First-principles data

compound	symmetry	system	method	remark	result	measured
Hg2Zn4TeSSe4	C2	-	PBEsol	-	bulk modulus 59 GPa	-
In₄SiO₈	C2/m, #12	-	r²SCAN	-	electron effective mass 0.25 m_e	-
Pb3SeTe2	Immm	-1% biaxial strain in the (001) plane	LDA	-	energy relative to the unstrained cell 1.982 meV/atom; mean in-plane stress, positive in tension -1.049 GPa	-
α-cristobalite germanium(IV) oxide	P4₁2₁2, #92	-	r2SCAN-L	-	volume 14.3 Å³/atom	GeO2 (P42/mnm): volume = 9.20 Å³/atom (diffraction)
titanium orthosilicate	I4̄m2, #119	-	LDA	-	formation energy -3.15 eV/atom	-
Cu2CdGeS2Te2	Fmm2	-	optB88-vdW	doubtful: it includes the strain energy of another functional's geometry	formation energy -0.29 eV/atom	-
TbCu₂Al₃ intermetallic	P6/mmm, #191	-	optB86b-vdW+U+SOC	-	magnetic moment 1.01 μB/atom	-
diruthenium trioxide	C2/c, #15	in the Nb₂O₃ lattice	SCAN	-	density of states within about 0.2 eV of the Fermi level 0.507 states/eV per atom	-
Ga₄AlN₂As₃	R3m, #160	-	WC	-	density of states within about 0.2 eV of the Fermi level 0.063 states/eV per atom	-
IrCu₂Ga intermetallic	P4/mmm, #123	-	LDA	doubtful: differences from other cells or methods may come from unequal k-meshes, smearings or other settings; without LO-TO splitting	highest zone-center phonon 252 cm-1	-
TiPdSn intermetallic	F4̄3m, #216	in the HfPdSn lattice	PET-MAD-S 1.6 (machine-learned potential)	-	lowest optical phonon at the zone centre (negative if imaginary) 167.3 cm⁻¹	-
NbS	P-6m2	-	GW (G0W0@PBE)	-	theoretical band gap 0.00 eV	-
vanadium ruthenium cobalt silicide (VRuCoSi₃)	R3m, #160	pressure: 12 GPa	HSE06	-	theoretical band gap 0.00 eV	-
δ-Sb₂Te	-	uniaxial strain ∥ [11̄00]: +0.8%	HSE06+D3(BJ)	-	theoretical band gap 0.00 eV	-
SnSi₅C₆	Pmm2, #25	-	HISS	-	electron effective mass 0.28 m_e	-
PbCO2Cl	C2/m	-2% biaxial strain in the (010) plane	r²SCAN	-	lattice constant a 5.812 Å; lattice constant b 5.983 Å; lattice constant c 9.284 Å; density 5.926 g/cm³; mean distance to the nearest neighbour 1.857 Å; shortest distance from Pb to its first shell of neighbours 2.507 Å	PbCO2Cl (C2/m): a = 5.941, b = 5.871, c = 9.421 Å (powder X-ray diffraction, on the paper's own axes)